Simulation summary

Crystal, Symmetry, Functional, Average volume per atom [A^3/atom], expt.
Y2Ge2O7, C2/m, HSE06, 14.1, "Y2Ge2O7 (P43212): volume 13.01 Å³/atom (295 K, diffraction)"
monoclinic PbSn9O20, P2/m, r2SCAN+rVV10, 12.2, -
tetragonal Pb2TiO4, P4_2/mbc, r2SCAN+U, 16.3, -
hexagonal Li2O2, P-62m, r2SCAN, 8.1, Li2O2 (P63/mmc): volume 8.37 Å³/atom (diffraction)
orthorhombic Ni2TiTe2, Pmma, r2SCAN, 20.5, -
tetragonal HgSn2Ge4SiAs2, I-4m2, r2SCAN, 25.9, -
cubic Sr2AlVO6, Fm-3m, r2SCAN, 10.9, -
monoclinic HfTeSe2, P2_1/m, vdW-DF-cx, 24.4, -
monoclinic Na2PdTeS, Cm, rev-vdW-DF2, 24.3, -
Li5Ga2Al2, P-3m1, PBEsol, 15.2, -
hexagonal Cu3Co2AlO6, P6_3/mcm, r2SCAN+U, 9.9, -
Fe9Ga2Ge3Te8, P-6m2, r2SCAN, 22.3, -